First-principles data

At the SG4 level, Sr2LiO2Br in R-3m, rhombohedral shows a calculated minimum vertical band gap of 3.257 eV.
According to DFT-HSE06, ZnHfN2 in R-3m has a calculated energy band gap of 2.2 eV.
At the DFT-PBEsol level, LaCuGa2Al in Imm2, orthorhombic shows a calculated energy band gap of 0.0 eV.
At the DFT-r2SCAN level, In2GaAlAs3P in Cm, monoclinic (+1% biaxial strain parallel to (001)) shows a frequency of the lowest Γ-point optical mode (negative values denote imaginary frequencies) of 54.86 1/cm.
According to DFT-r2SCAN, Ba3Sn2O7 in Cmmm, orthorhombic (+2% biaxial strain in (001), no Poisson relaxation) (remark: without LO-TO splitting) has a highest optical phonon frequency at Γ of 680 1/cm.
At the DFT-r2SCAN level, Cs3F2Br in P-3m1, trigonal (constrained to the Cs3F2Cl lattice) shows a frequency of the lowest Γ-point optical mode (negative values denote imaginary frequencies) of 46.54 1/cm, a mean clamped-ion dielectric constant of 2.491, a direction-averaged n(0) of 1.578 and a Δn (n_e − n_o) of 0.017.
According to DFT-r2SCAN, Sr4P2ClBr in P2/m (remark: without LO-TO splitting) has a highest optical phonon frequency at Γ of 270 1/cm.
According to DFT (LDA), Na2ZnSiS2Se2 in Fmm2 (+1.2% biaxial strain in the (010) plane) has an energy relative to the unstrained structure of 2.079 meV/atom and a mean in-plane stress σ_∥ (positive = tensile) of 1.183 GPa.
In the lab, unstrained GeBi2Te4 (R-3m) shows a volume of 29.61 Å³/atom (diffraction). According to r2SCAN+rVV10, GeBi2Te4 in R-3m (-1.2% uniaxial strain along [1-100]) has a cell volume per atom of 32 Å3/atom.
According to DFT-r2SCAN, Sc2InAlN4 in Cmmm, orthorhombic (-2% biaxial strain parallel to (100)) has a cell volume per atom of 11 Å3/atom.
At the DFT-r2SCAN level, MgCd2WO6 in R3 (at 10 GPa) shows a frequency of the lowest Γ-point optical mode (negative values denote imaginary frequencies) of 37.89 1/cm, a mean clamped-ion dielectric constant of 4.955, a direction-averaged n(0) of 2.226 and a Δn (n_e − n_o) of -0.038.
Experiment gives unstrained GeO2 (tetragonal, P42/mnm) a density of 6.239 g/cm³ (298 K). Experiment gives unstrained GeO2 (α-cristobalite type, P41212) a = 4.99, c = 7.06 Å. According to DFT-r2SCAN, α-cristobalite GeO2 in P41212 (-0.5% biaxial strain in the (100) plane) has a c of 7.077 Å, a ρ_calc of 3.970 g/cm3, an average nearest-neighbor distance ⟨d_NN⟩ of 1.744 Å, a shortest bond length from Ge to its first coordination sphere of 1.744 Å, a largest Ge–ligand distance in the first coordination shell of 1.746 Å and a strain along the (100) plane normal of 0.137 %.